Simulation summary

At the DFT (r2SCAN) level, a free-standing 2D crystal of H$_{2}$FeO$_{2}$ (remark: without LO-TO splitting) shows a highest-frequency Γ mode without LO–TO splitting of 3848 cm^-1.
At the GFN1-xTB (tight binding) level, BAs (P63/mmc) (+0.5% biaxial strain in the (0001) plane) (remark: without LO-TO splitting) shows a highest-frequency Γ mode without LO–TO splitting of 827 cm^-1. In the lab, unstrained BAs (zinc blende, F-43m) shows a highest zone-centre phonon of 697.7 cm⁻¹ (single crystal, Raman spectroscopy).
According to MACE-MPA-0 (machine-learned potential), Co7GeSi (P3m1) (remark: without LO-TO splitting) has a highest-frequency Γ mode without LO–TO splitting of 297 cm^-1.
At the DFT-PBEsol level, Pb$_{2}$SeTe (P4mm, No. 99) (uniaxial strain ∥ [001]: -1%) (remark: without LO-TO splitting) shows a highest-frequency Γ mode without LO–TO splitting of 97 cm^-1.
At the Stillinger-Weber (force field) level, CdZn$_{3}$S$_{4}$ (P3m1, No. 156) (remark: without LO-TO splitting) shows a highest-frequency Γ mode without LO–TO splitting of 460 cm^-1.
According to DFT (r2SCAN), Sn$_{2}$CGe (P-4m2, No. 115) (under an applied pressure of 6 GPa) (remark: without LO-TO splitting) has a highest-frequency Γ mode without LO–TO splitting of 516 cm^-1.
According to DFT (LDA), InF$_{3}$ (Pm-3m, No. 221) ((110) plane strained biaxially by -2%) (remark: doubtful; without LO-TO splitting) has a highest-frequency Γ mode without LO–TO splitting of 653 cm^-1.
According to MACE-MPA-0 (machine-learned potential), ScAg3C (Pm-3m) (remark: without LO-TO splitting) has a highest-frequency Γ mode without LO–TO splitting of 374 cm^-1.
At the DFT-PBE level, B1 ErSb (remark: without LO-TO splitting) shows a highest-frequency Γ mode without LO–TO splitting of 132 cm^-1.
At the MACE-MPA-0 (machine-learned potential) level, Sr2ZrSnO6 (P4/mmm) (remark: without LO-TO splitting) shows a highest-frequency Γ mode without LO–TO splitting of 753 cm^-1.
At the DFT-PBEsol level, Al$_{2}$PAs (R3m, No. 160) (remark: without LO-TO splitting) shows a highest-frequency Γ mode without LO–TO splitting of 417 cm^-1.
At the PET-OMat-S (machine-learned potential) level, a free-standing 2D crystal of Pt$_{2}$STe (remark: without LO-TO splitting) shows a highest-frequency Γ mode without LO–TO splitting of 270 cm^-1.
According to DFT-PBEsol, Ge5Si3 (P3m1) (-2.4% uniaxial strain along [11-20], other dimensions held) (remark: without LO-TO splitting) has a highest-frequency Γ mode without LO–TO splitting of 483 cm^-1.
At the DFT (r2SCAN) level, RuB2 (Pmmn) (+2.4% biaxial strain in the (001) plane) (remark: without LO-TO splitting) shows a highest-frequency Γ mode without LO–TO splitting of 748 cm^-1.
According to DFT-PBE, Pb$_{2}$TiSnO$_{6}$ (Fm-3m, No. 225) (remark: without LO-TO splitting) has a highest-frequency Γ mode without LO–TO splitting of 764 cm^-1.
At the DFT-PBEsol level, Zn5S2Se2Te (I-4m2) (+1% uniaxial strain along [001]) (remark: without LO-TO splitting) shows a highest-frequency Γ mode without LO–TO splitting of 302 cm^-1.